Computed values

At the DFT (r2SCAN) level, a two-dimensional structure of orthorhombic HgINO3 [#62] (2L) shows a VBM depth below vacuum of 6.89 eV. At the MACE-MPA-0 (machine-learned potential) level, trigonal AuCa3Ga6Mg3Pd5 [#157] (large pair separation) shows a defect–defect interaction energy (negative if attractive) of -0.010 eV. According to hybrid DFT (HSE06), the Ta(Ge) defect in tetragonal molybdenum digermanide (sublattice concentration 1/18) has a substitutional energy of 1.33 eV. At the DFT (r2SCAN) level, the tetragonal Al3MnNi2 (110) surface [#123] (t_film = 5.9 Å) shows an E_vac − EF of 4.79 eV. According to DFT (r2SCAN), the Nb(Ta) defect (14-fold site) in rhombohedral Al6MnTa6 [#166] (sublattice concentration 1/24) (remark: not the ground state) has a density of states within about 0.4 eV of the Fermi energy of 0.534 states/eV per atom, a degree of spin polarisation around EF of -21.03 %, a total spin magnetic moment of the cell of 11.91 μ_B and a highest spin magnetic moment among all atomic sites of 3.094 μ_B. According to DFT-PBEsol, the (001) surface of AuBiAs [P213] (9.8 Å film) has a calculated band gap of 0.00 eV. At the LDA+U level, the trigonal Ba2F6Ni (10-10) surface [#164] (t_film = 9.9 Å) shows a highest spin magnetic moment among all atomic sites of 1.745 μ_B. According to OFR2, a neutral As-on-Sb antisite (site 2 of 3) in InGa5AsSb5 [P2] (24-atom cell) has a calculated energy gap between occupied and unoccupied states of 0.000 eV. At the hybrid DFT (HSE06) level, the rhombohedral C4Nb3W (11-20) surface [#166] (t_film = 4.7 Å) shows a density of states within about 0.2 eV of the Fermi energy of 0.413 states/eV per atom. According to r2SCAN+rVV10, the trigonal NiP2Si (11-20) surface [#156] (t_film = 8.6 Å) has a density of states within about 0.2 eV of the Fermi energy of 0.363 states/eV per atom. At the DFT (r2SCAN) level, the v(Pt)^{0} defect in tetragonal MgPd4Pt4 [#139] (cell size N_atoms = 27) shows an average nearest-neighbor outward relaxation at the defect site of -0.042 angstrom and a maximum atomic displacement in the host lattice of 0.103 angstrom. At the DFT-PBEsol level, the monoclinic Al4As3InSb2 (100) surface [#5] (t_film = 9.4 Å) shows a calculated band gap of 0.75 eV. According to hybrid DFT (HSE06), orthorhombic BeMg6S8Zn [#38] has a ΔH_mix relative to BeMg3S4 (I-42m) and ZnMg3S4 (I-42m) of 5.911 meV atom⁻¹. At the DFT-PBEsol level, monoclinic Ag2Se8Sn3 [#12] shows an average volume per atom of 25.2 Å³ per atom. According to RPA@PBEsol, orthorhombic AuCoInNi5 [#71] (remark: doubtful: it includes the strain energy of another functional's geometry) has a ΔH_mix relative to Ni5AuIn2 (I4/mmm) and Ni5AuCo2 (I4/mmm) of 72.39 meV atom⁻¹. According to PET-MAD-S 1.6 (machine-learned potential), orthorhombic Mg3Os6Ta2Ti [#65] has a formation enthalpy of -0.27 eV per atom. At the hybrid DFT (HSE06) level, the rhombohedral CdMgSTe (11-20) surface [#160] (t_film = 8.6 Å) shows an E_vac − E_CBM of 3.49 eV. At the SevenNet-0 (machine-learned potential) level, the Br(Cl) defect (2-fold site) in tetragonal potassium manganese chloride [#140] (sublattice concentration 1/24) shows a substitutional energy of 0.43 eV. Measurements on GaP (zinc-blende, F-43m) find a surface energy of 1.9 J/m² ((110) face). According to DFT-PBEsol, the B1 gallium(III) phosphide (001) surface (t_film = 12.7 Å) has a surface energy γ of 0.50 J/m^2. At the PBEsol+DMFT level, the tetragonal MgMnP (100) surface [#129] (t_film = 9.3 Å) shows a long-time d-shell moment in the paramagnet (maximum over sites) of 3.298 μ_B and an instantaneous d-shell moment (maximum over sites) of 3.479 μ_B. In experiments on bulk BaCu2Se2 (Pnma), the band gap is 1.63 eV (diffuse reflectance). According to HISS+SOC, the trigonal BaCu2Se2 (11-20) surface [#164] (t_film = 4.2 Å) has a calculated direct gap Eg,dir of 2.352 eV. According to hybrid DFT (HSE06), the Ag(Hg) defect in monoclinic BeHg2Te3 [#8] (sublattice concentration 1/12) has a calculated largest Eg near the Fermi energy of 1.138 eV and a calculated energy gap between occupied and unoccupied states of 0.000 eV. Experiment gives CuInTe2 (I-42d) a = 6.17 Å (chalcopyrite, 300 K). According to hybrid DFT (HSE06), CuInTe2 [I-42d] has a lattice parameter along the a axis of 6.248 angstrom and a lattice parameter c of 12.54 angstrom. According to DFT (r2SCAN), the Fe(V) defect in tetragonal Pt6TiV [#123] (sublattice concentration 1/4) has a density of states within about 0.4 eV of the Fermi energy of 0.680 states/eV per atom, a degree of spin polarisation around EF of 23.27 %, a total spin magnetic moment of the cell of 9.683 μ_B and a highest spin magnetic moment among all atomic sites of 3.659 μ_B.